sodium auride (#225) was studied in DFT-LDA, where its atomic volume equals 23.5 Å³/atom. YInSe2 (R-3m) was studied in MACE-MPA-0 (machine-learned potential), where its atomic volume equals 29.4 Å³/atom. Al2S2IBr (#8) was studied in PET-OMat-S+D3(BJ) (machine-learned potential), where its atomic volume equals 27.6 Å³/atom. Within r²SCAN, Li3H3I2ClBr3 (#8) (biaxially strained by -0.5% in the (001) plane) is found to have an atomic volume of 25.7 Å³/atom. SbI3Br2Cl6 (P-1) (at 4.5 GPa) was studied in HSE06+D3(BJ), where its atomic volume equals 25.6 Å³/atom. In5NP2As2 (#160) (under 1 GPa pressure) was studied in HSEsol, where its atomic volume equals 23.6 Å³/atom. VPd2Cu (I4/mmm) was studied in PET-OMat-S (machine-learned potential), where its atomic volume equals 13.9 Å³/atom. Within r²SCAN, LuAgO (#129) is found to have an atomic volume of 17.4 Å³/atom. Within HSE, Fe2AlSi (#123) (biaxially strained by -1.2% in the (100) plane) is found to have an atomic volume of 10.4 Å³/atom. TeSbI (#156) was studied in vdW-DF3-opt1, where its atomic volume equals 35.4 Å³/atom. Experimentally, TeSbI (C2/m) has a volume of 34.63 Å³/atom (diffraction). Within HSE, Ti6LiAs2 (P-62m) is found to have an atomic volume of 15.5 Å³/atom. barium metatantalate (#162) was studied in GGA-PBEsol, where its atomic volume equals 15.4 Å³/atom. In2AsAlSb4 (#6) was studied in optB88-vdW, where its atomic volume equals 34.0 Å³/atom. HgCd3SeTe3 (#160) was studied in N12, where its atomic volume equals 33.3 Å³/atom. Sn2GeSi2 (#166) was studied in HSE, where its atomic volume equals 26.2 Å³/atom. Ba2Sr2InGa3Al4 (I4mm) was studied in SG4, where its atomic volume equals 26.5 Å³/atom. Mg2Zn2S3Te (#160) (biaxially strained by -0.75% in the (0001) plane) was studied in GGA-PBEsol, where its atomic volume equals 22.8 Å³/atom. CaZr2TeO8 (#65) (biaxially strained by +1.5% in the (001) plane) was studied in SevenNet-l3i5+D3(BJ) (machine-learned potential), where its atomic volume equals 13.3 Å³/atom. Within DFT-LDA, arsenic(III) selenide (#166) (biaxially strained by +3.6% in the (0001) plane) is found to have an atomic volume of 22.3 Å³/atom. Experimentally, unstrained As2Se3 (P21/c) has a volume of 25.93 Å³/atom (diffraction). Sr3CaSe4 (Cmmm) was studied in PET-OMat-S+D3(BJ) (machine-learned potential), where its atomic volume equals 28.9 Å³/atom. Within BEEF-vdW, SrCaZnBiAs (#36) is found to have an atomic volume of 29.3 Å³/atom. Hg3ZnS4 (#38) (under 2 GPa pressure) was studied in HISS, where its atomic volume equals 23.2 Å³/atom. CaCd2Zn2Te5 (#160) was studied in r²SCAN, where its atomic volume equals 34.0 Å³/atom. B19 TiPt (#51) was studied in EAM (force field), where its atomic volume equals 16.2 Å³/atom. When TiPt (Pm-3m) is measured, the volume is 16.26 Å³/atom (diffraction). Within mBEEF, YScGa (#129) is found to have an atomic volume of 24.4 Å³/atom. Within r²SCAN, Rb3SeF (#221) is found to have an atomic volume of 31.1 Å³/atom. Within PET-MAD-S 1.6 (machine-learned potential), GaAlB2As4 (Cm) is found to have an atomic volume of 17.9 Å³/atom. GaAl4P2As3 (#119) ([110] axis strained uniaxially by -1.5%) was studied in GFN1-xTB (tight binding), where its atomic volume equals 21.7 Å³/atom. Within DFT-LDA, K2HgTe2 (#139) is found to have an atomic volume of 40.4 Å³/atom. Within r²SCAN+SOC, TiHfSb (#107) is found to have an atomic volume of 20.0 Å³/atom. Na2MgHfTe4 (P2/m) was studied in PET-OMAD-S (machine-learned potential), where its atomic volume equals 28.1 Å³/atom. Ni2Ta4S11O (#8) was studied in r²SCAN, where its atomic volume equals 18.8 Å³/atom.